DFT results

Experimentally, unstrained SrCO3 (Pnma) has a volume of 12.84 Å³/atom (diffraction). With PBE0-1/3, we obtain for SrCO3 (R3m, No. 160) (-0.75% uniaxial deformation along [0001]) a volume per atom of 12.9 A^3/atom.